According to HSE06+D3, TeSe2 (C2) (+0.8% uniaxial strain along [010]) has a theoretical smallest direct gap of 1.823 eV. At the TPSSh level, MgTiRhIn (F-43m) shows a theoretical smallest direct gap of 1.594 eV. At the DD-r2SCANH level, Al2GaBP4 (P3m1, #156) (+1.5% biaxial strain parallel to (0001)) shows a theoretical smallest direct gap of 1.444 eV. According to HSE12s, Ba3HfTi2O9 (P-3m1) has a theoretical smallest direct gap of 4.157 eV. According to DFT-HSE06, ordered MgSe0.25Te0.75 (I-42m, #121) (+1.6% biaxial strain parallel to (001)) has a theoretical smallest direct gap of 2.986 eV. According to evGW@r2SCAN, InPS3Se (P1, #1) (under uniaxial strain of +3% in the [001] direction, other dimensions fixed) has a theoretical smallest direct gap of 4.089 eV. According to DFT-HSE06, NaCa2PO (P4/mmm) has a theoretical smallest direct gap of 1.836 eV. At the TASK level, ordered In0.75Al0.25P0.5As0.5 (P3m1, #156) (under uniaxial strain of -4.5% in the [1-100] direction, other dimensions fixed) shows a theoretical smallest direct gap of 1.471 eV. According to B1WC, scandium oxyfluoride (Pnma, #62) has a theoretical smallest direct gap of 6.812 eV. According to DFT-HSE06, SnB2TiS6 (R-3) (+1% biaxial strain in the (0001) plane) has a theoretical smallest direct gap of 1.218 eV, a total energy per atom referenced to zero strain of 1.470 meV per atom and an avg. in-plane stress (+ = tension) of 1.165 GPa. At the DFT-HSE06 level, BiCd2Ag3O6 (C2/m, #12) (remark: doubtful) shows a theoretical smallest direct gap of 0.884 eV. At the BEEF-vdW level, ordered Mg0.25Zn0.75Se0.5Te0.5 (Pm, #6) (in the CdZn3Se2Te2 lattice) shows a theoretical smallest direct gap of 0.783 eV. At the SCAN0 level, YSeO3F (P21/m) shows a theoretical smallest direct gap of 6.516 eV. According to HSE06+D3, CaAgSCl (R-3m) (on the lattice of CaAgSeCl) has a theoretical smallest direct gap of 2.913 eV. At the DFT (LDA) level, Ge3PO4F3 (P1, #1) shows a theoretical smallest direct gap of 4.380 eV. At the B1WC level, AgH4MoNSe4 (I-4, #82) (in the AgH4MoNS4 lattice) shows a theoretical smallest direct gap of 1.934 eV. According to DD-RSH-CAM, beta-zinc molybdate (-3% biaxial strain parallel to (100)) has a theoretical smallest direct gap of 4.830 eV. Experimentally, unstrained ZnMoO4 (wolframite, P2/c) has a band gap of 3.22 eV. According to TPSSh, SrHfO3 (Cmcm) (-1% biaxial strain in the (001) plane) has a theoretical smallest direct gap of 4.905 eV. Measurements on SrHfO3 (Pnma) find a band gap of 6.1 eV (film, spectroscopic ellipsometry). At the DFT-PBEsol level, Mg2CdZnTe4 (P-42m) shows a theoretical smallest direct gap of 1.477 eV. At the HISS level, LiYS2 (P2/m, #10) shows a theoretical smallest direct gap of 3.815 eV. At the optB86b-vdW level, SrSn5Te6 (C2/m) shows a theoretical smallest direct gap of 0.373 eV. At the DFT-HSE06 level, GaIn2P2Sb (Cm, #8) shows a theoretical smallest direct gap of 0.591 eV. According to r2SCAN+rVV10, Zn2Ba2AsSbF2 (P4mm, #99) (remark: doubtful: the gap is so narrow that the bands may be crossed or inverted) has a theoretical smallest direct gap of 0.099 eV. At the DFT-HSE06 level, aluminum niobate (P2/c, #13) (-2% biaxial strain parallel to (100)) shows a theoretical smallest direct gap of 4.954 eV.